First-principles data

C5H4Br2CuN (P2_1/c, no. 14) | HSE06 | calculated least direct gap: 3.13 eV | calculated band gap with spin-orbit coupling: 2.86 eV
KLiNp2Br8 (P-1, no. 2) | r2SCAN+U | calculated least direct gap: 2.58 eV | calculated band gap with spin-orbit coupling: 2.37 eV
Tl3Tb2HoSe6 (C2/m, no. 12) | r2SCAN+rVV10 (remark: 4f levels left out) | calculated least direct gap: 1.93 eV | calculated band gap with spin-orbit coupling: 1.36 eV | calculated least direct gap with spin-orbit coupling: 1.69 eV
CrSb2F12 (P-1, no. 2) | HSE06 | calculated least direct gap: 2.67 eV | calculated band gap with spin-orbit coupling: 2.67 eV
CPO-27-Cu (C8H2Cu2O6) | HSE06 | calculated least direct gap: 2.52 eV
Tl3HoEr2Te6 (C2/m, no. 12) | r2SCAN+rVV10 (remark: 4f levels left out) | calculated least direct gap: 1.32 eV | calculated band gap with spin-orbit coupling: 0.62 eV | calculated least direct gap with spin-orbit coupling: 1.07 eV
silicon nitride imide (Si2N3H) (Cmc2_1, no. 36) | HSE06 | calculated least direct gap: 6.77 eV | calculated band gap with spin-orbit coupling: 6.58 eV
Ba2NbO3N (Immm, no. 71) | r2SCAN | calculated least direct gap: 0.57 eV
CuScSnSe3 (Cmcm, no. 63) | r2SCAN | calculated least direct gap: 1.21 eV | calculated band gap with spin-orbit coupling: 0.85 eV
silver(II) fluorosulfate (AgS2O6F2) (P-1, no. 2) | HSE06 | calculated least direct gap: 2.25 eV
Rb2Ni(SeO4)2·6H2O (P2_1/c, no. 14) | HSE06 | calculated least direct gap: 5.68 eV
potassium vanadium trioxide (KVO3) (P2_1/m, no. 11) | HSE06 | calculated least direct gap: 4.11 eV | calculated band gap with spin-orbit coupling: 4.08 eV [expt.: KVO3 (Pbcm): band gap = 3.1 eV (powder, 295 K, diffuse reflectance)]
C8H32N4O16P4 (P-1, no. 2) | HSE06 | calculated least direct gap: 7.51 eV | calculated band gap with spin-orbit coupling: 7.47 eV
RhSbSe4 (C2/m, no. 12) | HSE06 | calculated least direct gap: 0.94 eV | calculated band gap with spin-orbit coupling: 0.58 eV | calculated least direct gap with spin-orbit coupling: 0.89 eV
NaCaPaS4 (Imma, no. 74) | HSE06 | calculated least direct gap: 2.89 eV | calculated band gap with spin-orbit coupling: 2.69 eV | calculated least direct gap with spin-orbit coupling: 2.69 eV
Cs3SrSn2Cl9 (P-3m1, no. 164) | HSE06 | calculated least direct gap: 3.06 eV | calculated band gap with spin-orbit coupling: 2.87 eV | calculated least direct gap with spin-orbit coupling: 2.87 eV
Cs2OSeCl4 (Cmcm) | HSE06 | calculated least direct gap: 4.17 eV | calculated band gap with spin-orbit coupling: 3.97 eV
CuInHfSe4 (Imma, no. 74) | HSE06 | calculated least direct gap: 0.89 eV | calculated band gap with spin-orbit coupling: 0.78 eV | calculated least direct gap with spin-orbit coupling: 0.78 eV
NaLiRuO3 (C2/m) | r2SCAN | calculated least direct gap: 0.77 eV
FeIrBr6 (P-31c, no. 163) | HSE06 | calculated least direct gap: 1.92 eV | calculated band gap with spin-orbit coupling: 1.73 eV
K2PtTeS (Imm2) | HSE06 | calculated least direct gap: 2.57 eV | calculated band gap with spin-orbit coupling: 1.84 eV | calculated least direct gap with spin-orbit coupling: 2.33 eV
BaAgP (Cmcm, no. 63) | HSE06 | calculated least direct gap: 0.65 eV | calculated band gap with spin-orbit coupling: 0.64 eV
trithallium phosphate (Tl3PO4) (P6_3, no. 173) | GW (G₀W₀@r2SCAN) | calculated least direct gap: 4.53 eV | quasiparticle weight at valence top: 0.79 | quasiparticle weight at conduction bottom: 0.83 | calculated band gap with spin-orbit coupling: 4.25 eV | calculated least direct gap with spin-orbit coupling: 4.45 eV
beta-zinc orthoarsenite | r2SCAN | calculated least direct gap: 4.17 eV
Ca2CuO2Cl (R-3m, no. 166) | HSE06 | calculated least direct gap: 4.28 eV | calculated band gap with spin-orbit coupling: 4.18 eV
BiIn2GaS6 (C2/c) | HSE06 | calculated least direct gap: 2.31 eV | calculated band gap with spin-orbit coupling: 1.89 eV | calculated least direct gap with spin-orbit coupling: 2.00 eV
Ca11InSb9 (Iba2, no. 45) | r2SCAN+rVV10 | calculated least direct gap: 1.16 eV | calculated band gap with spin-orbit coupling: 1.03 eV
ordered W0.5Mo0.5O3 (Amm2, no. 38) | HSE06 | calculated least direct gap: 2.81 eV | calculated band gap with spin-orbit coupling: 2.67 eV | calculated least direct gap with spin-orbit coupling: 2.80 eV
Ag3InF6 (R-3c, no. 167) | r2SCAN | calculated least direct gap: 1.33 eV
KFeVS3 (P21/m) | r2SCAN | calculated least direct gap: 0.46 eV
C7H17Cl2F3N2O4Pt (P-1, no. 2) | r2SCAN+rVV10 | calculated least direct gap: 2.53 eV | calculated band gap with spin-orbit coupling: 2.54 eV
KCaFeBr5 (C2/c, no. 15) | HSE06 | calculated least direct gap: 3.64 eV